M05 predicts that fluorite CeO2 has a theoretical smallest direct gap of 4.551 eV. When CeO2 (Fm-3m) is measured, the smallest direct gap is 3.27 eV (cubic fluorite, powder, UV-vis absorption).

DFT-PBEsol predicts that YScInN3 (space group P3m1) ((10-10) plane strained biaxially by -0.75%) has an energy relative to the unstrained cell of 1.788 meV/atom and a mean in-plane stress, positive in tension of -2.934 GPa.

DFT-HSE06 predicts that Li2BeSnS4 (space group I-4) has a theoretical band gap of 3.7 eV.

GFN1-xTB (tight binding) predicts that SnSi7 (space group Pmm2) has a volume of 23 Å³ per atom.

r2SCAN+rVV10+SOC predicts that ordered Ga0.5Al0.5As (space group R3m) has a volume of 23 Å³ per atom.

PET-OMAD-S (machine-learned potential) gives KGaO2 (space group I-42d) a volume of 15 Å³ per atom. In the lab, KGaO2 (Pbca) shows a volume of 15.07 Å³/atom (diffraction).

DFT-PBEsol predicts that Al3P2As (space group P3m1) has a bulk modulus of 82 GPa.

DFT-r2SCAN predicts that Sr2OIBr (space group Ima2) (+1.5% biaxial strain in the (100) plane, other dimensions held) has a mean distance to the nearest neighbour of 2.742 Å, a shortest distance from Br to its first shell of neighbours of 3.179 Å and a longest distance from Br to its first shell of neighbours of 3.237 Å.

PET-MAD-S 1.6 (machine-learned potential) predicts that CaZn2Ga3 (space group P6/mmm) has an energy of formation of -0.2 eV per atom.

DFT-PBEsol gives AlAgCu2 (space group P4mm) a density of states within about 0.2 eV of the Fermi level of 0.266 states/eV per atom, a mean Fermi velocity of 10.96 10⁵ m/s, a shear modulus (Hill average) of 36.77 GPa, a Young's modulus (Hill average) of 101.1 GPa, an elastic constant C11 of 152.6 GPa and an elastic constant C12 of 128.5 GPa.

MS0 predicts that Ta4CN (space group I-4m2) has a density of states within about 0.2 eV of the Fermi level of 0.721 states/eV per atom.

DFT-PBEsol predicts that Sc4Zr2Cr2ON (space group I4/mmm) has a volume of 17 Å³ per atom.

ωB97X predicts that Ca2FeO3 (space group P-3m1) has a volume of 13 Å³ per atom.

DFT-HSE06 predicts that Mg2Pb3S5 (space group R-3m) has a volume of 23 Å³ per atom.

DFT (LDA) predicts that Mg3ZnO4 (space group Pm-3m) has a volume of 9 Å³ per atom.

PET-OMat-S (machine-learned potential) predicts that Ti2Sn (space group P63/mmc) (remark: without LO-TO splitting) has a top optical phonon of 273 cm⁻¹.

HSE03 gives 2H-VTe2 (space group P63/mmc) a theoretical band gap of 0.2 eV.

DFT-PBEsol predicts that AuAg2Sn (space group P4/mmm) has a volume of 18 Å³ per atom.

DFT (LDA) predicts that kesterite Ag2ZnSnTe4 ((001) plane strained biaxially by +0.75%) has a lowest optical phonon at the zone centre (negative if imaginary) of 32.12 cm⁻¹.

AM05 gives CoRh2Ni (space group I-4m2) (remark: doubtful: it includes the strain energy of another functional's geometry) an energy of formation of 0.1 eV per atom.

N12-SX predicts that Ba2CdWO6 (space group I4/m) (remark: doubtful) has a mean electron mass of 1.89 electron masses.

DFT-r2SCAN predicts that AgLa2 (space group P4/mmm) has a resistivity times mean free path, ρλ (along c) of 24.43 10⁻¹⁶ Ω m².

DFT-r2SCAN gives rhombohedral perovskite KNbO3 (-1.5% uniaxial strain parallel to [1-100]) a volume of 13 Å³ per atom. Experiment gives unstrained KNbO3 (P4mm) a volume of 12.98 Å³/atom (diffraction).

DFT-PBEsol gives SrCaNI (space group P-3m1) an elastic constant C33 of 92.76 GPa, an elastic constant C44 of 27.61 GPa, a Poisson's ratio (Hill average) of 0.247, a longitudinal speed of sound in a polycrystal of 4.469 km/s, a transverse speed of sound in a polycrystal of 2.591 km/s and an elastic Debye temperature of 296.6 K.